DFT results

Task: estimate the r2SCAN meta-GGA result for YScGa2N4 [I-4].
Answer: D_calc 4.994 g/cm3, average nearest-neighbor distance ⟨dNN⟩ 2.027 Å, lattice constant a 4.873 Å, unit-cell parameter c 9.224 Å and mean distance between the scandium site and the 4 closest atoms 2.111 Å

Q: What does DFT (PBEsol) give for GaLuO3 [R-3] (remark: doubtful)?
A: The unit-cell parameter c is 14.21 Å and the mean distance between the lutetium site and the 6 closest atoms is 2.222 Å.

Task: estimate the HSE06@PBE result for zinc-blende CdS [F-43m] (+1.5% biaxial strain in the (111) plane).
Answer: calculated band gap 1.78 eV
In the lab, unstrained CdS (F-43m) shows a band gap of 2.5 eV.

Task: estimate the PBE+D3(BJ) result for W2S3Se [Cm].
Answer: mean distance between the tungsten site and the 6 closest atoms 2.440 Å

Q: What does PET-OMat-S (machine-learned potential) give for Ti2SiN4 [Cc] (remark: doubtful: it relaxed to a cell whose proportions differ from the given one's by over 8%)?
A: The B0 is 121 GPa.

Q: What does MEAM (force field) give for NiAl [R-3m] (+1.6% uniaxial strain along [1-100])?
A: The mean atomic volume is 12.9 Å³ per atom.
Measurements on unstrained NiAl (Pm-3m) find a volume of 11.96 Å³/atom (diffraction).

Task: estimate the DFT (PBE) result for Ta2WN3 [P-6] (-1.5% [0001] uniaxial strain).
Answer: average transverse strain 0.422 %

Task: estimate the HSE06 hybrid DFT result for a freestanding sheet of InGaSe2 (both in-plane lattice constants changed by +1.5%).
Answer: calculated lowest direct band-gap energy E_dir 2.014 eV

Q: What does PBE+D3(BJ) give for CdI2-type hafnium disulphide (+3% equibiaxial strain in (0001))?
A: The lowest ω_opt(Γ) (< 0 if imaginary) is 148.2 cm^-1.

Task: estimate the HSE06@PBE result for a freestanding sheet of WMoS4 (uniaxially strained in-plane by +6%, normal to a shortest lattice vector).
Answer: ionization potential 5.95 eV

Q: What does DFT (PBEsol) give for Hf3ZrO8 [Pmmm]?
A: The D_calc is 9.836 g/cm3, the average nearest-neighbor distance ⟨dNN⟩ is 2.175 Å, the lattice constant a is 3.558 Å, the cell length b is 5.032 Å, the unit-cell parameter c is 7.116 Å and the mean distance between the zirconium site and the 8 closest atoms is 2.190 Å.

Task: estimate the DFT-LDA result for TiS [P63/mmc].
Answer: lattice constant a 3.183 Å, unit-cell parameter c 6.348 Å, D_calc 4.765 g/cm3, average nearest-neighbor distance ⟨dNN⟩ 2.428 Å, shortest bond length from Ti to its first coordination sphere 2.428 Å and longest Ti bond length in the first coordination shell 2.428 Å
When it is measured, a = 3.305, c = 6.36 Å and the density is 4.57 g/cm³ (x-ray).